Calculated properties

Task: estimate the SevenNet-0 (machine-learned potential) result for Pb6OTe5 (space group No. 12) (remark: without LO-TO splitting).
Answer: highest Γ-point phonon frequency 325 1/cm

Task: estimate the PET-OMat-S (machine-learned potential) result for ordered Sn0.5Ge0.5O2 (space group No. 65) ((001) biaxial strain, ε = -1%) (remark: without LO-TO splitting).
Answer: highest Γ-point phonon frequency 755 1/cm

Task: estimate the DFT-PBEsol result for ordered Ga0.5Al0.5P (space group No. 8) ((001) biaxial strain, ε∥ = +1.6%, ε⊥ = 0) (remark: without LO-TO splitting).
Answer: highest Γ-point phonon frequency 419 1/cm

Q: What does PET-OMat-S (machine-learned potential) give for HfMoO4 (space group No. 4) (remark: without LO-TO splitting)?
A: The highest Γ-point phonon frequency is 734 1/cm.

Q: What does DFT-PBEsol give for PbSiO4 (space group No. 65) (at the lattice parameters of HfSiO4) (remark: without LO-TO splitting)?
A: The highest Γ-point phonon frequency is 848 1/cm.

Task: estimate the PBE+D4 result for Ga2SiTe (space group No. 156) ((0001) biaxial strain, ε = +2%) (remark: without LO-TO splitting).
Answer: highest Γ-point phonon frequency 352 1/cm

Task: estimate the SevenNet-l3i5 (machine-learned potential) result for Ag4TeO5 (space group No. 2) (remark: without LO-TO splitting).
Answer: highest Γ-point phonon frequency 581 1/cm

Q: What does MACE-MPA-0 (machine-learned potential) give for NbCrN2 (space group No. 123) (remark: without LO-TO splitting)?
A: The highest Γ-point phonon frequency is 445 1/cm.

Q: What does SevenNet-0 (machine-learned potential) give for Ag2BiSb (space group No. 187) (remark: without LO-TO splitting)?
A: The highest Γ-point phonon frequency is 171 1/cm.

Task: estimate the SCAN result for cubic K3Sb (space group No. 225) (remark: without LO-TO splitting).
Answer: highest Γ-point phonon frequency 124 1/cm

Task: estimate the EAM (force field) result for Mo3Co (space group No. 123) (remark: without LO-TO splitting).
Answer: highest Γ-point phonon frequency 279 1/cm

Q: What does vdW-DF2 give for Li2PdIn (space group No. 216) (at the lattice parameters of Li2PdAl) (remark: without LO-TO splitting)?
A: The highest Γ-point phonon frequency is 411 1/cm.

Task: estimate the GFN1-xTB (tight binding) result for TiN (uniaxial strain ∥ [001]: -0.5%) (remark: without LO-TO splitting).
Answer: highest Γ-point phonon frequency 295 1/cm

Q: What does DFT-PBE give for K2S3 (space group No. 36) (remark: without LO-TO splitting)?
A: The highest Γ-point phonon frequency is 447 1/cm.

Q: What does DFT-PBE give for K2CaC2O6 (space group R-3m) (-0.5% biaxial strain in the (0001) plane) (remark: without LO-TO splitting)?
A: The highest Γ-point phonon frequency is 1389 1/cm.
As measured, unstrained K2CaC2O6 (R-3m) has a highest zone-centre phonon of 1401 cm⁻¹ (Raman spectroscopy).

Q: What does PET-OMat-S (machine-learned potential) give for HfRuVN3 (space group No. 107) (remark: without LO-TO splitting)?
A: The highest Γ-point phonon frequency is 673 1/cm.

Task: estimate the SevenNet-0 (machine-learned potential) result for Nb4CAs3 (space group Pmmm) (remark: without LO-TO splitting).
Answer: highest Γ-point phonon frequency 521 1/cm

Q: What does PET-MAD-S 1.6 (machine-learned potential) give for BaPbF2Cl2 (space group No. 166) (remark: without LO-TO splitting)?
A: The highest Γ-point phonon frequency is 216 1/cm.

Task: estimate the GFN1-xTB (tight binding) result for wurtzite InN (space group P63mc) (-1.5% biaxial strain in the (0001) plane) (remark: without LO-TO splitting).
Answer: highest Γ-point phonon frequency 440 1/cm
Experimentally, InN (F-43m) has a highest zone-centre phonon of 457 cm⁻¹ (film, Raman scattering).

Q: What does MACE-MPA-0 (machine-learned potential) give for TiCoGe2 (space group No. 123) (remark: without LO-TO splitting)?
A: The highest Γ-point phonon frequency is 225 1/cm.

Q: What does PET-OMAD-S (machine-learned potential) give for Cd4SSe2Te (space group No. 156) ((0001) biaxial strain, ε = -1%) (remark: without LO-TO splitting)?
A: The highest Γ-point phonon frequency is 269 1/cm.

Q: What does PBE+D3(BJ) give for ordered Hf0.5Zr0.5S2 (space group No. 164) (under 4 GPa) (remark: without LO-TO splitting)?
A: The highest Γ-point phonon frequency is 363 1/cm.

Task: estimate the GFN1-xTB (tight binding) result for WMo2VS8 (space group No. 25) (remark: without LO-TO splitting).
Answer: highest Γ-point phonon frequency 433 1/cm

Q: What does PET-MAD-S 1.6 (machine-learned potential) give for ordered Mg2Si0.5Ge0.5 (space group No. 166) ((0001) biaxial strain, ε∥ = +1.6%, ε⊥ = 0) (remark: without LO-TO splitting)?
A: The highest Γ-point phonon frequency is 289 1/cm.

Q: What does PBE+D3(BJ) give for rock-salt CaO (space group Fm-3m) (remark: without LO-TO splitting)?
A: The highest Γ-point phonon frequency is 287 1/cm.
In experiments on it, the highest zone-centre phonon is 311 cm⁻¹.

Task: estimate the MACE-MPA-0 (machine-learned potential) result for AuAlO2 (space group No. 156) (remark: without LO-TO splitting).
Answer: highest Γ-point phonon frequency 797 1/cm

Task: estimate the PET-OMat-S (machine-learned potential) result for CuCd2Zn3O6 (space group No. 156) (remark: without LO-TO splitting).
Answer: highest Γ-point phonon frequency 538 1/cm

Q: What does PET-MAD-S 1.6 (machine-learned potential) give for InGaAlSb3 (space group No. 156) (remark: without LO-TO splitting)?
A: The highest Γ-point phonon frequency is 320 1/cm.

Task: estimate the rigid-ion Morse (force field) result for rhombohedral BaTiO3 (space group No. 160) ((0001) biaxial strain, ε = +1.2%) (remark: doubtful; without LO-TO splitting).
Answer: highest Γ-point phonon frequency 635 1/cm
Measurements on unstrained BaTiO3 (R3m) find a highest zone-centre phonon of 522 cm⁻¹ (single crystal, Raman scattering).

Q: What does MACE-MPA-0 (machine-learned potential) give for B2 RuAl (remark: without LO-TO splitting)?
A: The highest Γ-point phonon frequency is 287 1/cm.

Task: estimate the GFN1-xTB (tight binding) result for Ga2AlAs3 (space group Imm2) (+2% biaxial strain in the (001) plane) (remark: without LO-TO splitting).
Answer: highest Γ-point phonon frequency 310 1/cm

Task: estimate the SevenNet-l3i5 (machine-learned potential) result for RuNiGeSi (space group No. 31) (remark: without LO-TO splitting).
Answer: highest Γ-point phonon frequency 381 1/cm